DFT-HSE06 gives silver bismuth selenide [I4<sub>1</sub>/amd] a theoretical minimum vertical gap between the valence and conduction bands of 0.39 eV. r2SCAN+D4 predicts that GeAsTe4I3 [P3m1] has an electron effective mass of 0.38 m0. r2SCAN+D4 predicts that Ac<sub>2</sub>GeTe<sub>7</sub> [Cmm2] has a ρ of 7.05 g cm⁻³, an energy above the lowest-energy combination of other phases of 56 meV/atom and an electronic density of states at the Fermi level N(E<sub>F</sub>) of 0.28 per eV per atom. r2SCAN+rVV10 gives NaCaLaH<sub>6</sub> [P-6] a theoretical energy band gap of 3.54 eV. r2SCAN+rVV10 predicts that ordered Ba<sub>0.5</sub>Sr<sub>0.5</sub>AuSb [P-6m2] has a ρ of 8.14 g cm⁻³, an energy above the lowest-energy combination of other phases of 29 meV/atom, an E<sub>coh</sub> per atom of 3.90 eV/atom and an electronic density of states at the Fermi level N(E<sub>F</sub>) of 0.17 per eV per atom. DFT-r2SCAN gives MnCoAs<sub>2</sub> [P-3m1] a transport spin polarisation P<sub>t</sub> (negative for minority spin) of 65 %, a smallest principal value of the plasma frequency tensor of 4.26 eV, a largest plasma energy ħω_p along any direction of 5.09 eV, a bulk resistivity times mean free path, ρ<sub>0λ</sub> of 14.6 10⁻¹⁶ Ω m², a resistivity × electron MFP, best axis of 13.2 10⁻¹⁶ Ω m² and a ρλ figure of merit along the least favorable axis of 18.5 10⁻¹⁶ Ω m². DFT-HSE06 predicts that NaBiW2O8 [I-4] has a theoretical energy band gap of 4.15 eV. In experiments on NaBiW2O8 (alloy, I41/a), the band gap is 3.47 eV (optical absorption). r2SCAN+rVV10 predicts that Nb<sub>9</sub>Pd [R-3m] has a theoretical energy band gap of 0.00 eV.